formula & symmetry & case & experimental value & theory & volume [Å³/atom] \\
\hline
IrCo$_{3}$ & P6$_{3}$/mmc & - & - & r²SCAN & 11.8 \\
AlPt$_{8}$Hf$_{7}$Ge$_{8}$ & F$\bar{4}$3m & - & - & r²SCAN & 19.1 \\
Zr$_{7}$N$_{9}$ & Immm & - & - & r²SCAN & 13.2 \\
NbTaK$_{2}$O$_{6}$ & Cm & - & - & r²SCAN & 12.8 \\
Sc5Re2O12 & C2/m & - & - & PBE0 & 11.3 \\
Cs27Ga11Te10 & P3 & - & - & r²SCAN & 47.9 \\
Cu$_{4}$Ba$_{3}$Si$_{2}$ & P$\bar{6}$2m & - & - & r²SCAN & 25.2 \\
GaNi$_{20}$Ge$_{2}$B$_{6}$ & Fm$\bar{3}$m & - & - & r²SCAN & 9.7 \\
TiMnN$_{2}$ & R$\bar{3}$m & - & - & r²SCAN & 9.5 \\
Ti$_{10}$C$_{9}$Bi & P3m1 & - & - & r²SCAN & 11.2 \\
Al$_{3}$CuPN$_{5}$ & C222$_{1}$ & - & - & r²SCAN & 10.0 \\
YB$_{3}$O$_{6}$ & C2/c & - & - & r2SCAN+rVV10 & 9.5 \\
TcHg$_{10}$PbTe$_{4}$S$_{8}$ & P1 & - & - & r2SCAN+rVV10 & 28.3 \\
Zr5Ti4N10 & P-1 & - & - & r²SCAN & 11.3 \\
Ra3ZnTe4 & Pnma & - & - & r2SCAN+rVV10 & 39.2 \\
B20 CoGe & P213 & - & - & GGA-PBEsol & 11.9 \\
Nb5S2 & I4/mmm & - & - & r2SCAN+rVV10 & 17.1 \\
Mn$_{8}$Ca$_{7}$SbTe$_{8}$O$_{48}$ & P1 & - & - & r2SCAN+U & 12.5 \\
ordered BeTe$_{0.5}$Se$_{0.5}$ & Cmmm & - & - & r2SCAN+rVV10 & 20.6 \\
InCuSe$_{2}$ & P2/m & - & InCuSe2 (I-42d): volume = 24.30 Å³/atom (293 K, diffraction) & r2SCAN+rVV10 & 24.1 \\
Lu$_{2}$SCl$_{4}$ & P$\bar{1}$ & - & - & r²SCAN & 28.6 \\
Ta$_{2}$O$_{5}$ & I4/mmm & treated as non-magnetic & Ta2O5 (Pmmm): volume = 12.73 Å³/atom (diffraction) & HSE & 14.1 \\
Y$_{5}$CaSi$_{6}$Te$_{18}$ & P1 & - & - & r2SCAN+rVV10 & 32.8 \\
CuVSi & P4/nmm & - & - & r²SCAN & 12.5 \\
Fe$_{3}$MnN$_{4}$ & P$\bar{4}$m2 & - & - & r²SCAN & 10.9 \\
Sn$_{8}$Ti$_{7}$SbF$_{48}$ & P4/mmm & - & - & r²SCAN & 19.7 \\
Na$_{6}$O$_{9}$Se$_{2}$ & Fm$\bar{3}$m & - & - & r²SCAN & 14.2 \\
KSiAsTe & P2$_{1}$/c & - & - & r²SCAN & 32.9 \\
AuRb & P6$_{3}$/mmc & - & AuRb (Pm-3m): volume = 34.64 Å³/atom (diffraction) & HSE & 56.5 \\
Cs$_{2}$SiF$_{6}$ & Fm$\bar{3}$m & - & volume = 19.52 Å³/atom (diffraction) & r²SCAN & 19.5 \\
Ir$_{11}$Ag$_{12}$SbS$_{24}$ & P$\bar{3}$m1 & - & - & r2SCANh & 19.9 \\
CdO$_{2}$Sr & R$\bar{3}$m, rhombohedral & - & - & HSE & 20.2 \\